crystal & symmetry & system & functional & result & experiment \\
\hline
tetragonal Ir$_{2}$Ti$_{2}$Y & I4/mmm & - & r²SCAN & shear modulus 37 GPa; Young's modulus 102 GPa & - \\
orthorhombic Sn$_{5}$Ir$_{3}$La$_{2}$ & Ibam & (010)-oriented surface & r²SCAN & adsorption energy of whole H2O in r2SCAN -0.78 eV & - \\
orthorhombic ordered CdSe$_{0.25}$S$_{0.75}$ & Pmn2$_{1}$ & Cu at an interstitial site & r²SCAN+rVV10 & volume that one added Cu atom takes up 15.9 Å³; change of the cell's net moment with one Cu atom added 0.00 μB & - \\
monoclinic SiSeS & P2$_{1}$/c & B at an interstitial site & the study of a defect (r²SCAN+rVV10, against HSE06's band edges) & defect's formation energy in mid-gap, under the growth that favours it 2.27 eV; interstitial's formation energy in mid-gap, from its element 2.09 eV & - \\
trigonal Nb$_{2}$CoBa$_{3}$O$_{9}$ & P-3m1 & - & r²SCAN & density 6.48 g/cm³; energy above competing phases -20 meV/atom; cohesive energy 6.24 eV/atom & - \\
trigonal Ti$_{2}$C & R-3m & - & r²SCAN & net magnetic moment 0.00 μB per atom & - \\
orthorhombic GaLa$_{3}$O$_{6}$ & Cmc2$_{1}$ & H at an interstitial site & r²SCAN+rVV10 & binding energy of one added H atom -1.82 eV; volume that one added H atom takes up 5.1 Å³; change of the cell's net moment with one H atom added 1 μB & - \\
tetragonal SnLi$_{2}$N$_{2}$ & I-42d & - & r²SCAN & calculated band gap 1.60 eV & - \\
NaCl-type PaN & - & - & r²SCAN & density 13.46 g/cm³; energy above competing phases -160 meV/atom; cohesive energy 7.32 eV/atom; states at Fermi level 0.55 per eV per atom & - \\
triclinic (C$_{4}$H$_{4}$N$_{2}$)(C$_{2}$I$_{2}$) & P-1 & - & r²SCAN+rVV10 & net magnetic moment 0.00 μB per atom & - \\
O3-CoNaO$_{2}$ & - & - & r²SCAN+rVV10 & volume 9.2 Å³ per atom & - \\
orthorhombic TaGe$_{2}$ & Pnma & - & r²SCAN & volume 16.8 Å³ per atom & TaGe2 (P6222): volume 15.79 Å³/atom (diffraction) \\